DFT results

DFT (PBEsol) run on PbCdSSe (R3m) finished: lowest optical phonon at the zone centre (negative if imaginary) = 64.52 cm⁻¹
PET-OMat-S (machine-learned potential) run on NbAs2 (Pa-3) finished: energy relative to the C2/m structure = 637.5 meV/atom
HSE06@PBE run on Mg4PbSiO8 (F-43m), +1% biaxial strain in the (111) plane finished: calculated band gap = 3.32 eV
DFT-LDA run on Sr₂RuPbO₆ (#87) finished: volume = 13.2 Å³/atom
DFT (r2SCAN) run on In₄AlP₅ (#160) finished: mean electron mass = 0.10 m_e
SCAN run on tetragonal WSi₂ finished: energy of formation = -0.28 eV/atom; vs measured: formation enthalpy = -22 kcal/mol (C11 tetragonal)
DFT (PBEsol) run on Ti₃ZrSi₄ (#47), (010) plane strained biaxially by +1.6%, remaining dimensions unchanged finished: density of states within about 0.2 eV of the Fermi level = 0.566 states/eV per atom, energy relative to the unstrained cell = 8.053 meV/atom, mean in-plane stress, positive in tension = 5.186 GPa
DFT-LDA run on β-HgS (#216) finished: energy relative to the P3221 structure = 42.20 meV/atom
DFT (PBEsol) run on Na2MnGeS4 (I-42m), -1.2% biaxial strain in the (110) plane finished: strain normal to the (110) plane = 0.917 %
MACE-MPA-0 (machine-learned potential) run on Nb₃Co₃GeSi₂ (#174) finished: volume = 13.8 Å³/atom
MACE-MPA-0 (machine-learned potential) run on CuAu-ordered GaInP₂ finished: volume = 23.8 Å³/atom
DFT (PBE) run on TiSnSi₂O₈ (#71), fixed SnGeSi₂O₈ cell finished: calculated smallest direct gap = 1.897 eV
DFT-LDA run on wurtzite ZnS (#186), -3% uniaxial deformation along [11-20], cell otherwise fixed finished: calculated band gap = 2.03 eV; vs measured: unstrained ZnS (P63mc): band gap = 3.87 eV
PET-OMAD-S (machine-learned potential) run on PtNiTe₂ (#160), (0001) in-plane biaxial strain of +0.8% finished: volume = 21.0 Å³/atom
RPBE run on trirutile-type MgTa₂O₆, +3.6% uniaxial deformation along [001] finished: calculated band gap = 2.89 eV; vs measured: MgTa2O6 (P42/mnm): optical gap = 4.28 eV (at an unstated temperature, from the absorption edge in transmission, on a single crystal)
DFT-LDA run on Pb₃CdS₄ (#166) finished: energy of formation = -0.69 eV/atom
rev-vdW-DF2 run on Cs₂CuInCl₆ (#225) finished: volume = 27.0 Å³/atom
PBE+U run on CaCr3Ti4O12 (Im-3) finished: lattice constant a = 7.554 Å
HSE06@PBE run on Mg3HgO4 (Cmmm), -2.25% biaxial strain in the (100) plane finished: calculated smallest direct gap = 2.532 eV
DFT (r2SCAN) run on Pd4Se3S5 (R3), -0.8% biaxial strain in the (0001) plane finished: strain normal to the (0001) plane = 0.839 %
PBE+D3(BJ) run on vacancy-ordered double perovskite Cs₂PbCl₆, +2.25% uniaxial deformation along [111], cell otherwise fixed finished: mean electron mass = 0.67 m_e
HSEsol run on YTaO₄ (#115) finished: calculated smallest direct gap = 4.194 eV; vs measured: YTaO4 (C2/c): band gap = 5.0 eV (transmittance)
Stillinger-Weber (force field) run on wurtzite CdS (P63mc), -1.6% uniaxial strain along [11-20] finished: volume = 24.6 Å³/atom; vs measured: unstrained CdS (P63mc): volume = 25.12 Å³/atom (diffraction)
rev-vdW-DF2 run on WNbSe2Te2 (P3m1) finished: volume = 24.5 Å³/atom
WC run on rutile TiO2 (P42/mnm), +1.5% biaxial strain in the (001) plane finished: calculated band gap = 1.82 eV; vs measured: unstrained TiO2 (rutile, P42/mnm): band gap = 3.1 eV (bulk)
SCAN run on TaNbN₂ (#25), at 6 gigapascals finished: density of states within about 0.2 eV of the Fermi level = 0.048 states/eV per atom
DFT (r2SCAN) run on BaAl₂ZrO₆ (#155) finished: lowest optical phonon at the zone centre (negative if imaginary) = -232.0 cm⁻¹
r2SCAN+rVV10 run on antiperovskite Mn₃GaC (remark: doubtful) finished: volume = 12.4 Å³/atom; vs measured: volume = 11.83 Å³/atom (diffraction)
DFT (PBE) run on MgZn (#187), (0001) plane strained biaxially by +1.5%, remaining dimensions unchanged finished: density of states within about 0.2 eV of the Fermi level = 0.301 states/eV per atom, mean Fermi velocity = 11.12 10⁵ m/s
PBE+U run on NaHgCrF6 (P42nm) finished: largest spin moment on one atom = 2.920 μB
HSE06@PBE run on SnPtSe4, sheet finished: calculated band gap = 1.49 eV
PET-OMat-S (machine-learned potential) run on CrMnP₂ (#164) (remark: without LO-TO splitting) finished: top optical phonon = 403 cm-1